At the BEEF-vdW level, a (10-10) thin film of LuAgSn (about 8 Å thick) shows a calculated band gap Eg of 0.0 eV. At the HISS level, TmCo2B2C [I4/mmm] shows a calculated band gap Eg of 0.0 eV. At the r2SCAN level, Ti3MoC4(010) surface [C2/m] (7.6 Å film) shows a calculated band gap Eg of 0.0 eV. At the LDA level, In2AlNAs2 [I-4m2] shows a calculated band gap Eg of 0.0 eV. According to HSEsol, CrGeO4(110) surface [I4_1md] (4.4 Å film) has a calculated band gap Eg of 2.2 eV. According to HSE06, the (110) surface of NbPd3Zn2 [P4/mmm] (8.0 Å film) has a calculated band gap Eg of 0.0 eV. At the HSE06 level, the (11-20) surface of BiGaTeO6 [P312] (5.2 Å film) shows a calculated band gap Eg of 3.8 eV. Measurements on bulk BiGaTeO6 (P312) find a band gap of 3.49 eV (298 K, UV-vis diffuse reflectance). According to HSE06, ScAg4 [I4/m] has a calculated band gap Eg of 0.0 eV. According to r2SCAN, SrPtSb(11-20) surface [P-6m2] (11.3 Å film) has a calculated band gap Eg of 0.0 eV. According to r2SCAN, RbBeI3(001) surface [C2/m] (12.0 Å film) has a calculated band gap Eg of 4.7 eV. At the HSE06 level, MgCdZn3Te5 [Imm2] shows a calculated band gap Eg of 2.1 eV. At the HISS level, BaLa3 [P4/mmm] shows a calculated band gap Eg of 0.0 eV. According to PBEsol, Ti4GaS8(001) surface [F-43m] (9.8 Å film) has a calculated band gap Eg of 0.0 eV. According to LDA, Sr3PbTe4(110) surface [P4/mmm] (9.8 Å film) has a calculated band gap Eg of 1.4 eV. At the HSEsol level, MoGeSi [Fmm2] shows a calculated band gap Eg of 0.0 eV. At the HSE06 level, Li2O(001) surface [Pnma] (8.7 Å film) shows a calculated band gap Eg of 3.8 eV. Experimentally, bulk Li2O (Fm-3m) has an optical gap of 6.6 eV (optical absorption).